Calculated properties

- monoclinic ordered In0.6Al0.4As0.8Sb0.2 (Cm): GW (G0W0 from PBEsol) calculated minimum direct band gap 0.846 eV
- zinc blende tin carbide (F-43m), uniaxial [110] strain of +1.6%: BLYP (remark: doubtful: the gap is so narrow that the bands may be crossed or inverted) calculated minimum direct band gap 0.127 eV
- monoclinic Al5As7Ga2 (C2), under biaxial strain of -1.5% in the (100) plane: DFT (PBEsol) calculated minimum direct band gap 1.510 eV
- wurtzite lithium fluoride, under biaxial strain of +2% in the (0001) plane: PBE0@PBE calculated minimum direct band gap 10.51 eV; vs experimental value: unstrained LiF (rock salt, Fm-3m): band gap = 13.7 eV (mostly low-temperature values)
- orthorhombic GeSi4Sn (Imm2), under biaxial strain of -0.75% in the (001) plane: DFT-LDA calculated minimum direct band gap 0.240 eV
- orthorhombic ordered Rb0.5Na0.5LiO (Pmn21), uniaxial [001] strain of +2.4%: PBE+D3(BJ) calculated minimum direct band gap 1.648 eV
- BN (Fmm2), -2.4% uniaxial strain along [100]: hybrid DFT (HSE06) calculated minimum direct band gap 5.981 eV; vs experimental value: BN (hexagonal layered, P63/mmc): smallest direct gap = 6.36 eV (film, 300 K, photocurrent excitation spectroscopy)
- trigonal Al3As2Sb (P3m1), using the Ga3As2Sb cell parameters: PBE0 calculated minimum direct band gap 2.207 eV
- theta-alumina, +1.12% shear deformation between [001] and [010]: HSE06+D3(BJ) calculated minimum direct band gap 6.563 eV; vs experimental value: unstrained Al2O3 (R-3c): band gap = 9.0 eV
- Li3BiS3 (R3c), on the lattice of Li3BiSe3: DFT-LDA calculated minimum direct band gap 2.535 eV
- rhombohedral N2NaTa (R-3m), using the CuTaN2 cell parameters: DFT (r2SCAN) calculated minimum direct band gap 2.370 eV
- 2H-Si0.5Ge0.5, -2.4% (0001) biaxial strain, out-of-plane dimension fixed: GW (G0W0 from PBE) calculated minimum direct band gap 1.323 eV
- Ba2ZrTiO6 (Fm-3m), -1.5% uniaxial strain along [110], other dimensions held: AM05 calculated minimum direct band gap 2.272 eV
- wolframite-type magnesium tungstate: mBJ calculated minimum direct band gap 4.292 eV; vs experimental value: band gap = 4.06 eV (wolframite, monoclinic)
- monoclinic ordered Hf0.25Ti0.75O2 (P2/m): GW (G0W0 from PBE) calculated minimum direct band gap 3.603 eV
- PbSiC2 (P3m1), -0.5% biaxial strain in the (10-10) plane: HSE06@PBE calculated minimum direct band gap 1.442 eV
- 2H-zinc sulfide: GW (G0W0 from PBE) calculated minimum direct band gap 3.382 eV; vs experimental value: band gap = 3.91 eV (2H, 2 K, gap at Gamma)
- cubic titanium orthosilicate (F-43m): hybrid DFT (HSE06) calculated minimum direct band gap 6.055 eV
- Sb2SeTe2, 2D form, strained -1.5% along both in-plane axes: hybrid DFT (HSE06) calculated minimum direct band gap 1.161 eV
- trigonal Al2GaN3 (P-3m1), under biaxial strain of -1.2% in the (0001) plane: HSE06@PBE calculated minimum direct band gap 4.068 eV; vs experimental value: Al2GaN3 (alloy, P63mc): band gap = 4.87 eV (film, optical transmittance and reflectance)
- trigonal ordered CuGa0.5Al0.5O2 (P-3m1): LDA (VWN) calculated minimum direct band gap 2.133 eV
- Ga2B3P5 (Imm2), -1.2% uniaxial strain along [001]: DFT (PBE) calculated minimum direct band gap 0.657 eV
- orthorhombic Cl2Li5PS4 (Amm2): HSE06@PBE calculated minimum direct band gap 4.010 eV
- trigonal ordered AlP0.5As0.5 (P3m1), +2.4% shear deformation between [0001] and [1-100]: DFT (r2SCAN) calculated minimum direct band gap 2.378 eV
- hexagonal ordered W0.25Mo0.75Se0.5Te1.5 (P-6m2), +2.25% shear deformation between [11-20] and [1-100]: WC calculated minimum direct band gap 0.545 eV
- orthorhombic LaInO3 (Pnma): PBE0@PBE calculated minimum direct band gap 4.756 eV
- cubic cesium lead fluoride, uniaxial [001] strain of -1%: mBJ calculated minimum direct band gap 3.904 eV
- rhombohedral ordered Ba0.5Sr0.5TiO3 (R3m), under biaxial strain of -2% in the (0001) plane: HSEsol calculated minimum direct band gap 3.361 eV; vs experimental value: Ba0.5Sr0.5TiO3 (alloy, Pm-3m): smallest direct gap = 3.96 eV (film, optical transmittance)
- orthorhombic barium stannate (Cmmm), using the PbSnO3 cell parameters: hybrid DFT (HSE06) calculated minimum direct band gap 2.775 eV; vs experimental value: unstrained BaSnO3 (cubic perovskite, Pm-3m): smallest direct gap = 3.1 eV (single crystal, optical transmission)
- orthorhombic HfO6S2SnZr2 (Fmm2): HSEsol calculated minimum direct band gap 3.153 eV
- HfSnO4 (R-3m), at 5 GPa: HSE06@PBE calculated minimum direct band gap 4.600 eV
- orthorhombic dicesium trisulfide (Cmc21): DFT (PBEsol) calculated minimum direct band gap 1.349 eV